{"compound": "Fr2Ag2HfSe4", "space_group": "C2, #5", "system": "Hg on the Ag site (Hg_Ag) (site 1 of 2), substituted fraction x = 1/8", "method": "r2SCAN", "calculated widest gap near the Fermi level [eV]": 1.089, "calculated gap between filled and empty levels [eV]": 0.129}
{"compound": "Cs2NaTlF6", "space_group": "Fm-3m, #225", "system": "Au on the Tl site (Au_Tl), substituted fraction x = 1/4", "method": "r2SCANh", "remark": "doubtful", "calculated widest gap near the Fermi level [eV]": 2.736}
{"compound": "BeZnTe2", "space_group": "Pmc21", "system": "neutral Kr interstitial, 32-atom cell", "method": "HSE06", "calculated widest gap near the Fermi level [eV]": 2.201, "calculated gap between filled and empty levels [eV]": 2.201}
{"compound": "RbSnSe2S", "space_group": "P-1", "method": "HSE06", "calculated widest gap near the Fermi level [eV]": 2.113, "calculated gap between filled and empty levels [eV]": 2.113}
{"compound": "chalcopyrite CuInTe2", "system": "Ta on the In site (Ta_In), substituted fraction x = 1/8", "method": "HSE06", "calculated widest gap near the Fermi level [eV]": 0.736, "calculated gap between filled and empty levels [eV]": 0.736, "net spin moment of the cell [μB]": 2, "largest spin moment on one atom [μB]": 1.317, "measured": "undoped CuInTe2 (I-42d): band gap = 0.95 eV"}
{"compound": "Ba2ScBiO6", "space_group": "R-3, #148", "system": "neutral interstitial Li atom (Li_i), supercell of 30 atoms", "method": "HSE06", "remark": "doubtful", "calculated widest gap near the Fermi level [eV]": 2.019, "net spin moment of the cell [μB]": 1}
{"compound": "TaNbV2O10", "space_group": "P1, #1", "system": "neutral vanadium monovacancy (v_V) (5-fold site), supercell of 28 atoms", "method": "HSE06", "remark": "doubtful", "calculated widest gap near the Fermi level [eV]": 2.562, "calculated gap between filled and empty levels [eV]": 2.562, "net spin moment of the cell [μB]": 1, "largest spin moment on one atom [μB]": 0.835}
{"compound": "Y2I2Cl", "space_group": "C2/m, #12", "system": "Yb on the Y site (Yb_Y) (next to 1 Cl), substituted fraction x = 1/12", "method": "HSE06+D3(BJ)", "calculated widest gap near the Fermi level [eV]": 0.801, "calculated gap between filled and empty levels [eV]": 0.000}
{"compound": "PtPdS4", "space_group": "P21/c, #14", "system": "neutral S monovacancy (V_S) (next to 2 Pt and 1 S), supercell of 24 atoms", "method": "revPBE0", "calculated widest gap near the Fermi level [eV]": 1.223, "calculated gap between filled and empty levels [eV]": 1.223}
{"compound": "Li2RhO2F", "space_group": "P-3m1", "system": "neutral F vacancy, 54-atom cell", "method": "PBEsol", "calculated widest gap near the Fermi level [eV]": 1.392, "calculated gap between filled and empty levels [eV]": 0.000}
{"compound": "MgCd3Te4", "space_group": "Amm2, #38", "method": "DD-RSH-CAM", "calculated widest gap near the Fermi level [eV]": 2.160, "calculated gap between filled and empty levels [eV]": 2.160}
{"compound": "In2GaAl4P7", "space_group": "Imm2, #44", "method": "r2SCAN", "calculated widest gap near the Fermi level [eV]": 1.642, "calculated gap between filled and empty levels [eV]": 1.642}
{"compound": "Cd4Al6O12S", "space_group": "I-43m", "method": "HISS", "calculated widest gap near the Fermi level [eV]": 5.124, "calculated gap between filled and empty levels [eV]": 5.124}
{"compound": "Zn2NBr", "space_group": "Pna21, #33", "system": "P on the N site (P_N), substituted fraction x = 1/8", "method": "r2SCAN+D4", "calculated widest gap near the Fermi level [eV]": 2.084, "calculated gap between filled and empty levels [eV]": 2.084, "measured": "undoped Zn2NBr (Pna21): band gap = 3.28 eV"}
{"compound": "NaCl-type GaN", "system": "Eu on the Ga site (Eu_Ga), substituted fraction x = 1/27", "method": "DD-RSH-CAM", "remark": "doubtful", "calculated widest gap near the Fermi level [eV]": 2.512, "calculated gap between filled and empty levels [eV]": 2.512, "measured": "undoped GaN (phase not stated): band gap = 3.4 eV (direct, approximate)"}
{"compound": "Na2CaZn2O4", "space_group": "C2/m, #12", "system": "Ga on the Zn site (Ga_Zn), substituted fraction x = 1/6", "method": "HSE06", "calculated widest gap near the Fermi level [eV]": 3.037, "calculated gap between filled and empty levels [eV]": 0.000}